Crystal & Symmetry & System & Functional & Remark & Result & lab value \\
\hline
TiYO$_{3}$ & P3m1, #156 & pressurized to 5 GPa & PBE & - & lattice parameter a 3.468 Å; length of lattice vector c 5.599 Å; mass density 5.261 g/cc; average nearest-neighbor distance 2.117 Å; distance from oxygen to the closest atom in its first coordination shell 2.012 Å; longest O bond length in the first coordination shell 2.908 Å & - \\
InGaN$_{2}$ & P$\bar{4}$m2, #115 & +2% axial strain in the [110] direction & PBEsol & - & lattice parameter a 3.361 Å; length of lattice vector c 4.752 Å; mass density 6.579 g/cc; average nearest-neighbor distance 2.020 Å; distance from nitrogen to the closest atom in its first coordination shell 1.979 Å; longest N bond length in the first coordination shell 2.144 Å & - \\
InBP$_{2}$ & R3m, #160 & +1.2% (0001) biaxial strain & PBE & - & lattice parameter a 3.727 Å; length of lattice vector c 18.83 Å; mass density 4.125 g/cc; average nearest-neighbor distance 2.143 Å; distance from phosphorus to the closest atom in its first coordination shell 1.940 Å; longest P bond length in the first coordination shell 2.234 Å & - \\
Zr$_{2}$TiSnS$_{8}$ & P2/m, #10 & - & PBE+D3(BJ) & - & lattice parameter a 6.265 Å; b lattice parameter 3.577 Å; length of lattice vector c 11.29 Å; mass density 3.973 g/cc; average nearest-neighbor distance 2.511 Å; angle β between the conventional lattice vectors a and c 90.45 ° & - \\
Mn$_{3}$Sn & P6$_{3}$/mmc, #194 & treated as non-magnetic & PBEsol & - & lattice parameter a 5.396 Å; length of lattice vector c 4.103 Å; mass density 9.099 g/cc; average nearest-neighbor distance 2.454 Å & - \\
Ge5SSe2Te2 & Cm & -1.5% biaxial strain in the (001) plane & PBEsol & - & lattice parameter a 7.000 Å; b lattice parameter 3.935 Å; length of lattice vector c 16.51 Å; mass density 5.949 g/cc; average nearest-neighbor distance 2.672 Å; distance from germanium to the closest atom in its first coordination shell 2.540 Å & - \\
Ge$_{2}$SiN$_{4}$ & I$\bar{4}$2d, #122 & - & PBE & - & lattice parameter a 6.790 Å; length of lattice vector c 6.663 Å; mass density 4.959 g/cc; average nearest-neighbor distance 1.785 Å & - \\
hexagonal zinc sulfide & - & +3% axial strain in the [1$\bar{1}$00] direction & PBE & - & lattice parameter a 3.923 Å; length of lattice vector c 6.272 Å; mass density 3.952 g/cc; average nearest-neighbor distance 2.365 Å; distance from zinc to the closest atom in its first coordination shell 2.365 Å; longest Zn bond length in the first coordination shell 2.384 Å & unstrained ZnS (wurtzite 2H, P63mc): density 4.09 g/cm³ (X-ray density); unstrained ZnS (wurtzite, P63mc): a = 3.82, c = 6.25 Å \\
wurtzite zinc selenide & - & +1% (0001) biaxial strain & PBEsol & - & lattice parameter a 4.019 Å; length of lattice vector c 6.500 Å; mass density 5.272 g/cc; average nearest-neighbor distance 2.449 Å; distance from zinc to the closest atom in its first coordination shell 2.449 Å; longest Zn bond length in the first coordination shell 2.455 Å & unstrained ZnSe (wurtzite, P63mc): a = 3.996 Å (298 K, metastable phase), density 5.266 g/cm³ \\
dibarium nitride & R$\bar{3}$m, #166 & pressurized to 2 GPa & PBE & - & lattice parameter a 3.928 Å; length of lattice vector c 21.78 Å; mass density 4.940 g/cc; average nearest-neighbor distance 2.714 Å; distance from barium to the closest atom in its first coordination shell 2.714 Å; longest Ba bond length in the first coordination shell 2.714 Å & Ba2N (R-3m) at ambient pressure: a = 4.029, c = 22.425 Å (293 K, diffraction) \\
Si$_{3}$C$_{2}$Ge & P3m1, #156 & pressurized to 0.5 GPa & rev-vdW-DF2 & - & lattice parameter a 3.027 Å; length of lattice vector c 21.00 Å; mass density 3.607 g/cc; average nearest-neighbor distance 1.978 Å; distance from silicon to the closest atom in its first coordination shell 1.861 Å; longest Si bond length in the first coordination shell 1.902 Å & - \\
WMo$_{3}$S$_{6}$Se$_{2}$ & Cm, #8 & pressurized to 6 GPa & r2SCAN+D3(BJ) & - & lattice parameter a 24.32 Å; b lattice parameter 3.152 Å; length of lattice vector c 5.457 Å; mass density 6.692 g/cc; average nearest-neighbor distance 2.403 Å; distance from molybdenum to the closest atom in its first coordination shell 2.381 Å & - \\
HfMoN$_{2}$ & P$\bar{3}$m1, #164 & +2.25% axial strain in the [1$\bar{1}$00] direction & r2SCAN & - & lattice parameter a 3.004 Å; length of lattice vector c 5.727 Å; mass density 11.38 g/cc; average nearest-neighbor distance 2.236 Å; distance from nitrogen to the closest atom in its first coordination shell 2.234 Å; longest N bond length in the first coordination shell 2.248 Å & - \\
ZrSe2 & P-3m1 & - & PBE+D3(BJ) & - & lattice parameter a 3.737 Å; length of lattice vector c 6.032 Å; mass density 5.672 g/cc; average nearest-neighbor distance 2.686 Å & a = 3.8, c = 6.19 Å (CdI2 type (C6)), density 5.48 g/cm³ (hexagonal) \\
alpha-manganese sulfide & - & - & PBE & not the ground state & lattice parameter a 5.089 Å; mass density 4.385 g/cc; average nearest-neighbor distance 2.544 Å; distance from manganese to the closest atom in its first coordination shell 2.544 Å; longest Mn bond length in the first coordination shell 2.544 Å & a = 5.223 Å (rock salt, 298 K, X-ray diffraction), density 3.99 g/cm³ (cubic, theoretical density) \\
RuIn$_{3}$ & P4$_{2}$/mnm, #136 & +1.2% (001) biaxial strain & r2SCAN & - & lattice parameter a 7.114 Å; length of lattice vector c 7.207 Å; mass density 8.113 g/cc; average nearest-neighbor distance 2.689 Å; distance from ruthenium to the closest atom in its first coordination shell 2.686 Å; longest Ru bond length in the first coordination shell 3.144 Å & unstrained RuIn3 (P42/mnm): a = 7.003, c = 7.247 Å (diffraction) \\